crystal	space group	system	functional	result	experimental value
D019 Fe3Sn	-	applied [11-20]–[0001] shear of +3.6%	r2SCAN	net moment 2.0 μB per atom	Fe3Sn (P63/mmc): net moment 1.7 μB/atom (at 2 K, by SQUID magnetometry, on a single crystal)
HgTe	F-43m	+0.5% biaxial strain in the (110) plane	r2SCAN	density 7.633 g/cm³; mean distance to the nearest neighbour 2.851 Å; shortest distance from Hg to its first shell of neighbours 2.851 Å; longest distance from Hg to its first shell of neighbours 2.853 Å; strain normal to the (110) plane -0.499 %	unstrained HgTe (F-43m): density 8.17 g/cm³
ZrNi2Si2	I4/mmm	at p = 7.5 GPa	PBEsol	density of states within about 0.2 eV of the Fermi level 0.581 states/eV per atom; shear modulus (Hill average) 98.13 GPa; Young's modulus (Hill average) 255.9 GPa; elastic constant C11 313.6 GPa; elastic constant C12 143.2 GPa; elastic constant C13 178.7 GPa	-
ScAl3N4	Amm2	at p = 2 GPa	LAK	volume 11 Å³ per atom	-